Calculated properties

Formula & Symmetry & System & Theory & Remark & Result & experimental value \\
\hline
TlLaTiO4 & P4/nmm & - & HSE06 & - & calculated minimum direct band gap 3.57 eV & - \\
tetragonal BaZnSn$_{3}$ & I4mm & - & isotropic Eliashberg theory in r2SCAN & - & r2SCAN superconducting transition temperature from isotropic Eliashberg theory 1.1 K & - \\
tetragonal Pd$_{21}$Ge$_{8}$(110) surface & I4$_{1}$/a & - & r2SCAN+rVV10 & - & specific surface energy 1.80 J/m² & - \\
kagome CoSn & - & - & PBEsol & - & formation energy -0.15 eV/atom & formation enthalpy -30.1 kJ/mol (298 K) \\
orthorhombic Y$_{3}$Ni$_{4}$Ga$_{4}$ & Immm & - & r2SCAN & - & average interband ε$_{2}$ from 800 to 2500 nm 41.4; average 700–1350 nm optical absorption per particle volume for a small spherical nanoparticle in water 5.5 μm² per μm³; average 400–700 nm optical absorption per particle volume for a small spherical nanoparticle in water 19.6 μm² per μm³ & - \\
orthorhombic Hf$_{2}$CuGe$_{4}$(170) surface & Cmcm & - & LDA & - & work function Φ 4.56 eV & - \\
GdCo3B2 & P6/mmm & (11-22) surface & r2SCAN & - & work function Φ 3.75 eV & - \\
monoclinic Sr$_{2}$InGe(20-1) surface & P2$_{1}$/m & - & r2SCAN+rVV10 & - & specific surface energy 0.69 J/m² & - \\
Cs3Na2Cl5 & Immm & - & HSE06 & - & mean atomic volume 32.6 Å^3/atom & - \\
rhombohedral Sr$_{6}$YSc(BO$_{3}$)$_{6}$ & R-3 & - & r2SCAN & - & modulus of rigidity (G) 46 GPa; Young's modulus (Y) 116 GPa & - \\
monoclinic Pd$_{5}$Pt$_{2}$ & C2/m & - & PBEsol & - & formation energy -0.02 eV/atom & - \\
orthorhombic MgBe$_{2}$Te$_{3}$ & Imm2 & - & r2SCAN+rVV10 & - & bulk modulus B$_{0}$ 52 GPa & - \\
tetragonal LiYCl$_{4}$ & I4$_{1}$/a & temperature: 300, mass of: Y, mass: 138.9 & Boltzmann equation in PET-MAD, on a structure that the potential relaxed and DFT didn't, with Y's mass set to 138.9 & - & average lattice thermal conductivity at 300 K from the Boltzmann transport equation (machine-learned potential, mass of one element changed) 1.33 W/m·K; largest eigenvalue of the κ$_{l}$ tensor at 300 K (Peierls–Boltzmann equation, machine-learned force field, mass of one species rescaled) 1.35 W/m·K; smallest principal value of the MLIP-based BTE lattice thermal conductivity tensor at 300 K with the mass of one element artificially altered 1.30 W/m·K; κ$_{lat}$ anisotropy (max/min) at 300 K from the phonon BTE using an ML potential, with mass substitution on one element 1.03; directionally averaged lattice thermal conductivity of the isotopically pure crystal at 300 K from the Boltzmann transport equation using a machine-learned interatomic potential, with a modified mass for one element 1.34 W/m·K; MLIP-BTE average phonon linewidth normalized by frequency at 300 K with mass substitution on one element 5.20 % & - \\
tetragonal lead bismuth niobate & - & - & r2SCAN & - & mean atomic volume 13.5 Å^3/atom & volume 13.78 Å³/atom (diffraction) \\
orthorhombic NaBaSn$_{2}$ & Pnma & - & r2SCAN+rVV10 & - & modulus of rigidity (G) 17 GPa; Young's modulus (Y) 43 GPa & - \\
monoclinic GeSe$_{2}$ (germanium diselenide) & C2/c & - & r2SCAN+rVV10 & - & bulk modulus B$_{0}$ 16 GPa & - \\
triclinic Li$_{2}$ZnNb$_{4}$O$_{12}$ & P1 & - & r2SCAN & - & bulk modulus B$_{0}$ 122 GPa & - \\
rhombohedral Ca$_{2}$InTaO$_{6}$ & R3 & - & HSE06 & - & largest eigenvalue of the κ$_{l}$ tensor at 300 K (HSE06 + BTE) 6.66 W/m·K & - \\
orthorhombic Ga$_{3}$BN$_{4}$ & Pmn2$_{1}$ & - & r2SCAN & - & total (electronic + ionic) dielectric constant 10.0 & - \\
Ba2CoReO6 & Fm-3m & temperature: 300 & Boltzmann equation in PET-OMat, on a structure that the potential relaxed and DFT didn't & without scattering by spins & direction-averaged lattice thermal conductivity at 300 K from the phonon BTE with a machine-learning interatomic potential 4.36 W/m·K; highest principal lattice thermal conductivity at 300 K from the Peierls–Boltzmann equation with a machine-learned force field 4.36 W/m·K; MLIP-BTE phonon thermal conductivity at 300 K, minimised over all directions 4.36 W/m·K; max-to-min anisotropy ratio of the phonon thermal conductivity at 300 K from BTE calculations with a machine-learned force field 1.00; orientation-averaged phonon thermal conductivity at 300 K excluding phonon-isotope scattering (BTE with MLIP force constants) 4.38 W/m·K; BTE-calculated a-axis lattice thermal conductivity κ$_{L}$ at T = 300 K using a machine learning potential (MLP) 4.36 W/m·K & - \\
orthorhombic Y$_{2}$SO$_{6}$ & P2$_{1}$2$_{1}$2$_{1}$ & - & r2SCAN & - & mean atomic volume 11.5 Å^3/atom & - \\
cubic UIr$_{3}$ & Pm-3m & - & r2SCAN & - & bulk modulus B$_{0}$ 274 GPa & - \\
triclinic ZnGa$_{3}$ON$_{3}$ & P1 & - & HSE06 & - & calculated minimum direct band gap 2.61 eV; calculated fundamental gap including spin–orbit effects 2.61 eV & - \\
NaYMnWO6 & P21 & - & HSE06, on the structure from r2SCAN+U, of the electrons alone, at long wavelengths & - & birefringence 0.074; optical index n 2.064 & - \\